Computed values

- CsScTe2 (space group P63/mmc): BEEF-vdW mean atomic volume 37.4 Å³/atom
- monoclinic LaAlS2 (space group Pm): BEEF-vdW mean atomic volume 22.7 Å³/atom
- rhombohedral Mo2N (space group R-3m), pressure: 8 GPa: AM05 mean atomic volume 11.5 Å³/atom; vs measured: Mo2N (I41/amd) at ambient pressure: volume = 11.76 Å³/atom (diffraction)
- CaPbSSe (space group R3m): DFT (LDA) mean atomic volume 24.8 Å³/atom
- orthorhombic LaPtIn3 (space group Fmm2): DFT-r2SCAN mean atomic volume 24.9 Å³/atom
- Sc3In3Ga2N8 (space group P2/m), +2.4% biaxial strain in the (010) plane: DFT-r2SCAN mean atomic volume 11.8 Å³/atom
- CsPbI3 (space group I4/mcm): DFT-HSE06 mean atomic volume 49.8 Å³/atom; vs measured: CsPbI3 (Pnma): volume = 44.39 Å³/atom (293 K, diffraction)
- hexagonal Fr6Se2IBr (space group P-6m2), under biaxial strain of -2% in the (0001) plane: PET-MAD-S 1.6 (machine-learned potential) mean atomic volume 57.4 Å³/atom
- monoclinic Sr2AgAuO4 (space group C2/m): DFT-PBEsol mean atomic volume 15.3 Å³/atom
- MgTe (space group F-43m), +2.4% biaxial strain in the (001) plane: DFT-PBEsol mean atomic volume 33.8 Å³/atom; vs measured: unstrained MgTe (P63mc): volume = 32.42 Å³/atom (diffraction)
- orthorhombic Ta3B4 (space group Immm): PET-OMat-S (machine-learned potential) mean atomic volume 10.4 Å³/atom; vs measured: volume = 10.30 Å³/atom (diffraction)
- tetragonal LiCuGa2Se4 (space group I-4): DFT-r2SCAN mean atomic volume 22.4 Å³/atom